DFT results

wurtz-stannite AgCd2GaS4, Ni_Ga, 1 out of 4
functional: DFT-HSE06
calculated widest gap in the density of states around E_F: 1.204 eV
calculated energy gap between occupied and unoccupied states: 1.204 eV
total spin magnetic moment of the cell: 3 μ_B
maximum spin magnetic moment on a single atom: 1.706 μ_B
expt.: undoped AgCd2GaS4 (Pmn21): band gap 2.15 eV (300 K)

Co in R-3m, no. 166
functional: DFT-r2SCAN
a-axis lattice constant: 4.557 angstrom
cell parameter along the c axis: 23.98 angstrom
mass density: 8.847 g cm⁻³
average nearest-neighbor distance ⟨d_NN⟩: 2.321 angstrom
closest atom–atom distance: 2.239 angstrom
expt.: Co (α, hcp, P63/mmc): density 8.9 g/cm³ (293 K)

MgHfCuZn in F-43m
functional: DFT-r2SCAN
electronic DOS in a window of about ±0.4 eV centered on the Fermi energy: 0.333 states/eV per atom

NiPbTh in F-43m, no. 216
functional: TM
remark: doubtful: the gap is so narrow that the bands may be inverted
direction-averaged hole mass m_h (harmonic mean): 0.307 m_0

Al10Cu2Pt3 in C2/m, no. 12, Pt_Al⁰ (site 1 of 5), calculated in a cell of 45 atoms
functional: DFT-HSE06
electronic DOS in a window of about ±0.4 eV centered on the Fermi energy: 0.317 states/eV per atom

CuMgO4Pd in Imma, no. 74, V_Cu⁰, 28-atom supercell, referenced to the pure elements
functional: DFT-PBEsol
defect formation enthalpy ΔH_f: 1.7 eV

B6Sc2Ti in P-31m, no. 162, Lu_Sc, 1 out of 12
functional: r2SCAN+SOC
energy of substitution: 0.6 eV

MoNb2S8Zr in P3m1, no. 156, Cr_Nb (site 1 of 2), 1 out of 6
functional: SevenNet-l3i5 (machine-learned potential)
remark: doubtful: it includes the strain energy of another functional's geometry
energy of substitution: 1.6 eV

FeINaO6 in P312, no. 149
functional: PET-OMat-S (machine-learned potential)
second-order elastic constant C11: 111.3 GPa
second-order elastic constant C12: 113.6 GPa
second-order elastic constant C13: 20.21 GPa
second-order elastic constant C33: 52.49 GPa
second-order elastic constant C44: 9.22 GPa

CIn10N11Sc2 in P1, no. 1
functional: OFR2
calculated widest gap in the density of states around E_F: 0.424 eV
calculated energy gap between occupied and unoccupied states: 0.424 eV

huanzalaite (MgO4W)
functional: DFT-r2SCAN
a-axis lattice constant: 4.680 angstrom
b-axis length: 5.683 angstrom
cell parameter along the c axis: 4.936 angstrom
expt.: a = 4.689, b = 5.675, c = 4.928 Å (wolframite, powder x-ray diffraction, on the paper's own axes)

Al2Co2Ni3 in C2/m, no. 12
functional: DFT-PBEsol
total magnetic moment per atom: 0.4 μB/atom

GeMoRu(11-20) slab in P-6m2, no. 187, 8.4-Å-thick slab
functional: DFT-PBEsol
electronic DOS in a window of about ±0.2 eV centered on the Fermi energy: 0.892 states/eV per atom

Hf3MnN in Cmcm
functional: DFT-PBEsol
electronic DOS in a window of about ±0.2 eV centered on the Fermi energy: 0.882 states/eV per atom
Voigt–Reuss–Hill shear modulus: 77.03 GPa
E_VRH: 203.2 GPa
polycrystalline Poisson's ratio ν (Hill average): 0.319
v_L (polycrystal): 4.684 km/s
isotropic aggregate V_S: 2.414 km/s

Se2Ta in Cmce, no. 64, freestanding sheet, 1-layer
functional: rev-vdW-DF2
remark: doubtful: it includes the strain energy of another functional's geometry
formation enthalpy: -0.7 eV atom⁻¹

TiSn2PtSe8 in P1, neutral Sn-on-Se antisite (site 3 of 8), 24-atom cell, from the pure elements
functional: DFT-HSE06
remark: doubtful: it includes the strain energy of another functional's geometry
defect formation enthalpy ΔH_f: 0.8 eV

Rh2W in I41/amd, no. 141
functional: DFT-PBEsol
atomic volume: 14 A^3/atom

ScInGa2N4 in C2/m, neutral Ga-on-Sc antisite, 32-atom cell
functional: DFT-HSE06
calculated widest gap in the density of states around E_F: 2.595 eV
calculated energy gap between occupied and unoccupied states: 2.595 eV

Bi2CaO4(010) slab in C2/m, no. 12, 8.8-Å-thick slab
functional: DFT-PBEsol
VBM depth below vacuum: 4.8 eV

CSi7Sn2(11-20) slab in R3m, no. 160, 3.8-Å-thick slab
functional: DFT-HSE06
VBM depth below vacuum: 4.8 eV

Cu4Ge in I4/m, no. 87
functional: WC
atomic volume: 12 A^3/atom

MoTe4Ti in P-6m2, no. 187, Te_Ti⁰, calculated in a cell of 24 atoms
functional: r2SCAN+rVV10
mean outward relaxation of the nearest neighbours around the defect: 0.239 angstrom
maximum host-atom displacement: 0.356 angstrom

CuHfZn in P-6m2, no. 187
functional: r2SCAN+SOC
atomic volume: 16 A^3/atom

KO9Rb2Ta3 in P3m1, no. 156
functional: DFT-r2SCAN
second-order elastic constant C44: 35.07 GPa
Γ-point frequency of the computational cell's topmost phonon branch: 875.8 cm-1
polycrystalline Poisson's ratio ν (Hill average): 0.362
v_L (polycrystal): 5.158 km/s
isotropic aggregate V_S: 2.397 km/s
Debye temperature derived from elastic moduli: 341.2 K

InNa4ScSe8Y2 in C2/m, no. 12
functional: DFT-PBEsol
atomic volume: 24 A^3/atom

Cd5S3Se3Zn in Cm, no. 8, V_Cd⁰ (site 2 of 5), calculated in a cell of 24 atoms
functional: DFT-r2SCAN
mean outward relaxation of the nearest neighbours around the defect: -0.155 angstrom
maximum host-atom displacement: 0.238 angstrom

Pt2ScZn(100) slab in I-4m2, no. 119, 3.8-Å-thick slab
functional: SCAN+rVV10
electronic DOS in a window of about ±0.2 eV centered on the Fermi energy: 0.482 states/eV per atom

Ag4Cu3(100) slab in I4mm, no. 107, 5.6-Å-thick slab
functional: DFT-PBEsol
remark: doubtful: the cells may differ in a second way, such as a distortion that only some of them made, so their differences needn't come from the stated change
electron work function: 4.5 eV

F6PdTa, O_F (site 1 of 2) in a sheet, 1 out of 24
functional: DFT-PBEsol
calculated widest gap in the density of states around E_F: 1.488 eV
calculated energy gap between occupied and unoccupied states: 0.000 eV

HfMnPd6 in P63/mmc, no. 194
functional: DFT-PBEsol
formation enthalpy: -0.5 eV atom⁻¹

Pd9Cu2Zn in P4/mmm, neutral Pd vacancy (site 1 of 4), 48-atom cell
functional: DFT-r2SCAN
electronic DOS in a window of about ±0.4 eV centered on the Fermi energy: 0.856 states/eV per atom

Ge4VW(110) slab in P4/mmm, no. 123, 6.9-Å-thick slab
functional: DFT-PBEsol
electron work function: 4.4 eV